When Si3N4 (phase not stated) is measured, the mean surface energy is 1.8 J/m² (clean powder surface).
Task: estimate the PBEsol result for the (0001) surface of β-Si3N4 (space group P63/m) (7.3 Å film) (remark: doubtful: it includes the strain energy of another functional's geometry).
Answer: surface energy 3.01 J/m2

Task: estimate the PET-MAD-S 1.6 (machine-learned potential) result for the (11-20) surface of K2ClI (space group R-3m) (6.8 Å film).
Answer: surface energy 0.24 J/m2

Task: estimate the PBEsol result for an E-phase NiTiSi(100) slab (film thickness 9.1 Å).
Answer: surface energy 2.95 J/m2

Q: What does PBE+rVV10L give for the (001) surface of Tc (space group Fm-3m) (7.7 Å film) (remark: doubtful: it includes the strain energy of another functional's geometry)?
A: The surface energy is 3.41 J/m2.

Task: estimate the PBEsol result for an AlIn2P3(010) slab (space group Imm2) (film thickness 18.2 Å).
Answer: surface energy 0.71 J/m2

Task: estimate the PBEsol result for a Sn2PdAu(11-20) slab (space group P-3m1) (film thickness 8.5 Å) (remark: doubtful: it includes the strain energy of another functional's geometry).
Answer: surface energy 0.99 J/m2

Q: What does optB88-vdW give for a GaScN2(10-10) slab (space group R-3m) (film thickness 3.6 Å) (remark: doubtful: it includes the strain energy of another functional's geometry)?
A: The surface energy is 1.87 J/m2.

Task: estimate the PET-OMAD-S (machine-learned potential) result for the (11-20) surface of TiTaC2 (space group R-3m) (4.6 Å film).
Answer: surface energy 3.99 J/m2

Task: estimate the PBEsol result for a NiAgSrAs2(100) slab (space group I-4m2) (film thickness 4.3 Å).
Answer: surface energy 0.74 J/m2

Q: What does PBE give for a HfTiCN(11-20) slab (space group R3m) (film thickness 7.8 Å) (remark: doubtful: it includes the strain energy of another functional's geometry)?
A: The surface energy is 3.12 J/m2.

Q: What does PBE+D3 give for a CuLaSb2(100) slab (space group P4/nmm) (film thickness 6.6 Å)?
A: The surface energy is 1.12 J/m2.

Task: estimate the PBE result for the (010) surface of In3Ga3Sb2As4 (space group Cm) (19.2 Å film) (remark: doubtful: it includes the strain energy of another functional's geometry).
Answer: surface energy 0.46 J/m2

Task: estimate the MACE-MPA-0 (machine-learned potential) result for an Al2GeSiO7(010) slab (space group Cm) (film thickness 11.8 Å).
Answer: surface energy 1.66 J/m2

Task: estimate the PBE result for a CoFeCeGe2(100) slab (space group I-4m2) (film thickness 6.0 Å) (remark: doubtful: it includes the strain energy of another functional's geometry).
Answer: surface energy 1.73 J/m2

Q: What does PBEsol give for a FeCu(11-20) slab (space group R-3m) (film thickness 4.9 Å)?
A: The surface energy is 2.27 J/m2.

In experiments on CaF2 (phase not stated), the surface energy is 0.45 J/m² (78 K).
Task: estimate the revTPSS result for an orthorhombic calcium difluoride(001) slab (film thickness 13.9 Å) (remark: doubtful: it includes the strain energy of another functional's geometry).
Answer: surface energy 0.54 J/m2

Task: estimate the PBEsol result for a Ge5SiC2(11-20) slab (space group P3m1) (film thickness 7.2 Å).
Answer: surface energy 0.70 J/m2

Task: estimate the PBE result for a NiIrSi2(110) slab (space group Pmm2) (film thickness 6.7 Å) (remark: doubtful: it includes the strain energy of another functional's geometry).
Answer: surface energy 1.05 J/m2

Q: What does PET-OMat-S (machine-learned potential) give for a tantalum monoboride(001) slab (space group Fm-3m) (film thickness 9.2 Å)?
A: The surface energy is 2.06 J/m2.

Experiment gives Au (Fm-3m) a mean surface energy of 1.39 J/m² (at melting point).
Task: estimate the PBEsol result for a fcc gold(001) slab (film thickness 6.1 Å).
Answer: surface energy 1.22 J/m2

Task: estimate the PBE result for a zirconium titanate(100) slab (space group C2) (film thickness 9.7 Å) (remark: doubtful: it includes the strain energy of another functional's geometry).
Answer: surface energy 0.85 J/m2

Q: What does CHGNet 0.3.0 (machine-learned potential) give for a Sn2LiAs2(11-20) slab (space group R-3m) (film thickness 4.0 Å)?
A: The surface energy is 0.30 J/m2.

Task: estimate the RPBE result for the (001) surface plane of zabuyelite (dilithium carbonate) (space group C2/c) (film thickness 8.7 Å) (remark: doubtful: it includes the strain energy of another functional's geometry).
Answer: surface energy 0.13 J/m2

Q: What does PBEsol give for an AlTiO3(11-20) slab (space group R3c) (film thickness 7.4 Å)?
A: The surface energy is 1.54 J/m2.

Task: estimate the PET-OMAD-S (machine-learned potential) result for a B1 lead(II) selenide(110) slab (film thickness 17.4 Å).
Answer: surface energy 0.39 J/m2

Q: What does PBEsol give for the (111) surface of L12 TiPd3 (space group Pm-3m) (4.5 Å film)?
A: The surface energy is 1.86 J/m2.

Q: What does r2SCAN give for the (001) surface of CsI (space group Fm-3m) (7.6 Å film) (remark: doubtful: it includes the strain energy of another functional's geometry)?
A: The surface energy is 0.08 J/m2.

Experimentally, Na (Im-3m) has a mean surface energy of 0.234 J/m² (estimated from the liquid's surface energy at the melting point).
Q: What does EAM (force field) give for the (0001) surface of Na (space group P63/mmc) (15.5 Å film)?
A: The surface energy is 0.13 J/m2.

Task: estimate the PBE result for a Mo2Ti(010) slab (space group Fmmm) (film thickness 9.1 Å).
Answer: surface energy 2.38 J/m2

Task: estimate the PET-OMat-S (machine-learned potential) result for a CuNiCo(100) slab (space group Imm2) (film thickness 6.1 Å).
Answer: surface energy 2.19 J/m2

Task: estimate the PBE result for a TiZr2HfN2(010) slab (space group Amm2) (film thickness 7.7 Å).
Answer: surface energy 2.19 J/m2

Measurements on SrF2 (fluorite, Fm-3m) find a surface energy of 0.26 J/m² (controlled cleavage).
Q: What does LDA give for a cotunnite strontium difluoride(001) slab (film thickness 14.8 Å)?
A: The surface energy is 0.88 J/m2.